Cd3ZnS3Se (space group Cm), (010) face, 8.1 Å thick film by HISS -> calculated smallest valence-to-conduction band gap at the same k-point 3.295 eV
BaBePH (space group P3m1), (11-20) face, 13.9 Å thick film by DFT-HSE06 -> calculated smallest valence-to-conduction band gap at the same k-point 2.484 eV
In4GaN5 (space group Imm2), (100) face, 5.2 Å thick film by DFT (LDA) -> calculated smallest valence-to-conduction band gap at the same k-point 0.595 eV [experimental value: Ga0.2In0.8N (alloy, P63mc): band gap = 0.98 eV (film, 10 K, photoluminescence)]
Sn2PtS6 (space group C2/m), sheet, 2 layers by rVV10 -> calculated smallest valence-to-conduction band gap at the same k-point 1.504 eV
KHgTlTe (space group F-43m), (110) face, 8.5 Å thick film by GW (G₀W₀@r2SCAN) (remark: doubtful: the cells may differ in a second way, such as a distortion that only some of them made, so their differences needn't come from the stated change) -> calculated smallest valence-to-conduction band gap at the same k-point 2.021 eV
RbBeCl3 (space group Cmc21) by DFT-r2SCAN -> calculated smallest valence-to-conduction band gap at the same k-point 6.205 eV
HfSeH2 (space group R-3m), two-dimensional (2D) nanosheet, 2-layer slab by DFT-PBEsol -> calculated smallest valence-to-conduction band gap at the same k-point 0.861 eV
CdZn2SSe2 (space group I-4m2), (100) face, 4.0 Å thick film by DFT-HSE06 -> calculated smallest valence-to-conduction band gap at the same k-point 3.003 eV
In4GaP5 (space group I-4m2), (100) face, 6.1 Å thick film by HSEsol -> calculated smallest valence-to-conduction band gap at the same k-point 1.463 eV [experimental value: bulk Ga0.2In0.8P (alloy, F-43m): band gap = 1.54 eV (single crystal, 300 K, direct, absorption)]
α-cristobalite SiO2 (space group P41212), (101) face, 12.3 Å thick film by DFT-PBEsol -> calculated smallest valence-to-conduction band gap at the same k-point 5.610 eV [experimental value: bulk SiO2 (P42/mnm): optical gap = 8.75 eV (single crystal, 290 K, optical absorption threshold)]
MgPb3S4 (space group R-3m), (11-20) face, 8.1 Å thick film by DFT-r2SCAN -> calculated smallest valence-to-conduction band gap at the same k-point 2.053 eV
SrHN (space group Cmcm), (001) face, 13.6 Å thick film by HISS -> calculated smallest valence-to-conduction band gap at the same k-point 2.766 eV